When Ca2SnTe3 (P-3m1) is calculated with MACE-MPA-0 (machine-learned potential), the average volume per atom is 33.1 Å³/atom. When MgAgAlTe3 (Cm) is calculated with GGA-PBEsol, the average volume per atom is 31.1 Å³/atom. We ran HSE on In4AlPSb4 (R3m) and found that its average volume per atom is 32.0 Å³/atom. When CaFeOS (P2_1) is calculated with GGA-PBEsol, the average volume per atom is 16.6 Å³/atom. When CaFeOS (P63mc) is measured, the volume is 17.29 Å³/atom (293 K, diffraction). When V2CAl (R-3m) is calculated with SevenNet-0 (machine-learned potential), the average volume per atom is 12.1 Å³/atom. When W2SeS2Te (P1) is calculated with r2SCAN+D3(BJ), the average volume per atom is 20.6 Å³/atom. When Be3HgTe4 (P-43m) is calculated with GFN1-xTB (tight binding), the average volume per atom is 23.8 Å³/atom. We ran rVV10 on ordered InSe0.25S0.75 (Cm) and found that its average volume per atom is 28.4 Å³/atom. When Ag2HfBr5Cl (Cm) is calculated with HSE06+D3, the average volume per atom is 29.7 Å³/atom. When AgCuCdGeSeS3 (P1) is calculated with HSE, the average volume per atom is 22.4 Å³/atom. We ran PET-OMAD-S (machine-learned potential) on BeCuAs (R-3m) and found that its average volume per atom is 13.8 Å³/atom. When ordered Hf0.5Zr0.5S2 (P2/m) is calculated with PET-MAD-S 1.6+D3(BJ) (machine-learned potential), the average volume per atom is 22.5 Å³/atom. When Ga3As2Sb (P63mc) is calculated with r²SCAN, the average volume per atom is 24.8 Å³/atom. We ran PET-OMat-S (machine-learned potential) on WNb2CN2 (Amm2) and found that its average volume per atom is 11.0 Å³/atom. When In4GaAsSb4 (Imm2) is calculated with PET-OMat-S (machine-learned potential), the average volume per atom is 33.8 Å³/atom. When TiSnSe2Te2 (C2/m) is calculated with GGA-PBEsol, the average volume per atom is 26.7 Å³/atom. We ran PET-OMat-S (machine-learned potential) on BaSn2Te3 (P-3m1) and found that its average volume per atom is 36.8 Å³/atom. When FeGe2 (Fmmm) is calculated with GGA-PBEsol, the average volume per atom is 13.7 Å³/atom. When NbGa (Cmcm) (-1% biaxial strain in the (010) plane) is calculated with HSEsol, the average volume per atom is 15.8 Å³/atom. We ran SOGGA on KLiO (F-43m) and found that its average volume per atom is 16.0 Å³/atom. We ran LDA on KRbAl2Si2 (P4mm) and found that its average volume per atom is 24.3 Å³/atom. We ran HSE on TiNi4Cu (F-43m) and found that its average volume per atom is 11.6 Å³/atom. When BaMgTe2 (Cmcm) is calculated with HSE, the average volume per atom is 36.8 Å³/atom. When In2Al2N3As (Cmm2) is calculated with HSE, the average volume per atom is 15.3 Å³/atom.